Computed values

Rb2InAuH6 (space group I4/mmm) was studied in PET-MAD-S 1.6 (machine-learned potential), where its compression modulus equals 31 GPa. SrAg4Zn intermetallic (space group No. 187) (+3% biaxial strain parallel to (0001), zero out-of-plane strain) was studied in hybrid DFT (HSE06), where its density of electronic states g(E) within roughly 0.2 eV on either side of the Fermi level equals 0.399 states/eV per atom, its energy relative to the unstrained structure equals 13.70 meV atom⁻¹ and its avg. in-plane stress (+ = tension) equals 2.993 GPa. Within DFT (PBEsol), CdWN2 (space group P63/mmc) (on the lattice of ZnWN2) is found to have a Debye temperature (elastic) of 538.2 K. Within DFT (PBEsol), potassium indium telluride (KInTe) (space group No. 63) is found to have a formation energy of -0.64 eV atom⁻¹. Within DD-r2SCANH, barium aluminum tantalum oxide (Ba2AlTaO6) (space group No. 225) is found to have a calculated lowest direct band-gap energy E_dir of 5.962 eV. Within PET-OMat-S+D3(BJ) (machine-learned potential), cadmium sulfide (CdS) (space group No. 156) is found to have a V/N of 25.2 Å3/atom. Experimentally, CdS (F-43m) has a volume of 24.81 Å³/atom (diffraction). Within hybrid DFT (HSE06), manganese tin silicide (Mn5Sn2Si) (space group No. 65) is found to have a density of electronic states g(E) within roughly 0.4 eV on either side of the Fermi level of 0.373 states/eV per atom, a spin polarisation in the vicinity of the Fermi level of -41.29 % and a largest single-site spin moment (m_max) of 3.861 Bohr magnetons. rutile SnO2 (space group No. 136) was studied in HSE12s (remark: doubtful: it includes the strain energy of another functional's geometry), where its energy relative to the Fd-3m phase equals -272.4 meV atom⁻¹.